TM predicts that W2NbZrN4 [Pmm2] (remark: doubtful: it includes the strain energy of another functional's geometry) has a formation energy per atom of -0.85 eV/atom.
MS0 predicts that InHg2AgSe2S2 [Cm] has a formation energy per atom of -0.28 eV/atom.
DFT (PBEsol) predicts that InCuSe2 [R-3m] has a formation energy per atom of -0.22 eV/atom. When InCuSe2 (I-42d) is measured, the formation enthalpy is -200 kJ/mol.
optB86b-vdW gives Sn2GaAgBa [I4mm] a formation energy per atom of -0.49 eV/atom.
r2SCAN meta-GGA predicts that GaMnTi [I4mm] has a formation energy per atom of -0.24 eV/atom.
r²SCAN+rVV10 gives Ge2Bi2Te5 [R3m] a formation energy per atom of -0.14 eV/atom. When Ge2Bi2Te5 (P-3m1) is measured, the formation enthalpy is -210 kJ/mol (powder, 298 K, EMF of concentration cells).
r2SCAN meta-GGA gives Pd3S2 [R32] a formation energy per atom of -0.30 eV/atom.
DFT (PBEsol) predicts that TiRh2Al3 [Pm] has a formation energy per atom of -0.64 eV/atom.
DFT (PBEsol) gives AlGa4As4N [P1] a formation energy per atom of -0.34 eV/atom.
HSE06 hybrid DFT predicts that CdMgTeS [Cm] has a formation energy per atom of -0.99 eV/atom.
SevenNet-0 (machine-learned potential) gives BeMgGeSiAs4 [I-4] a formation energy per atom of -0.23 eV/atom.
rev-vdW-DF2 gives GaSe [P63/mmc] (started as NiAs type) a formation energy per atom of -0.38 eV/atom. As measured, GaSe (phase not stated) has a formation enthalpy of -158.99 kJ/mol, or -0.82391 eV/atom (298 K).